First-principles data

formula	symmetry	system	functional	result	measured
TlPF₆ (thallium hexafluorophosphate)	R3̄m, rhombohedral	(0001)-plane biaxial strain: +1.6%, cell clamped out of plane	optB88-vdW	theoretical minimum direct energy gap 6.014 eV	-
Cs3Cd2Cl7	I4/mmm	-	LC-ωPBE	theoretical minimum direct energy gap 9.805 eV	-
monoclinic tungsten trioxide	P2₁/c, monoclinic	uniaxial strain ε = -3% along [100]	HSE06	theoretical minimum direct energy gap 3.109 eV	unstrained WO3 (P21/c): smallest direct gap = 3.5 eV (direct optical gap, photoelectrochemical)
Al₂B₂GaSb₅	R3m, rhombohedral	-	HSE06	theoretical minimum direct energy gap 0.178 eV	-
rock-salt YN	Fm-3m	-1.5% uniaxial strain along [001]	HSE06	theoretical minimum direct energy gap 1.474 eV; E(ε) − E(0) 3.243 meV per atom; tension-positive uniaxial stress -4.891 GPa	unstrained YN (Fm-3m): smallest direct gap = 1.45 eV (powder, optical absorption edge)
β-gallium oxide	C2/m, monoclinic	+1.5% biaxial strain parallel to (010)	mBEEF	theoretical minimum direct energy gap 2.815 eV	unstrained Ga2O3 (β, C2/m): smallest direct gap = 4.9 eV (ARPES)
MgO₂Zn	P3m1, trigonal	-2% biaxial strain parallel to (0001)	HSE06	theoretical minimum direct energy gap 3.337 eV	MgO2Zn (alloy, P63mc): band gap = 4.5 eV (film)
CaC₂ (calcium carbide)	P4₂/mnm, tetragonal	-	evGW@r²SCAN	theoretical minimum direct energy gap 5.567 eV	-
Ba₂O₆SrW	Fm3̄m, cubic	-	HSE06	theoretical minimum direct energy gap 4.323 eV	-
Mg₃S₅Zn₂	R3̄m, rhombohedral	-	GW (G₀W₀@r²SCAN)	theoretical minimum direct energy gap 3.295 eV	-
CdMg₂O₈Pt₂Zn	Imm2, orthorhombic	uniaxial strain ε = -0.5% along [010]	r²SCAN	theoretical minimum direct energy gap 1.382 eV	-
K₃NaSe₄Zr	P4̄3m, cubic	fixed NaAg₃ZrSe₄ cell	r²SCAN0	theoretical minimum direct energy gap 3.480 eV	-
Mg2Hg3Se3Te2	R3m	-1.5% biaxial strain in the (0001) plane	B3PW91	theoretical minimum direct energy gap 0.345 eV	-
Ag₂Al₂SSe₂Te	C2, monoclinic	+1% biaxial strain parallel to (001)	B1WC	theoretical minimum direct energy gap 2.174 eV	-
GaClBrI	P21/m	-	r²SCAN+D3(BJ)	theoretical minimum direct energy gap 3.379 eV	-
OSeZr	P4/nmm, tetragonal	fixed ZrOS cell	LAK	theoretical minimum direct energy gap 0.931 eV	-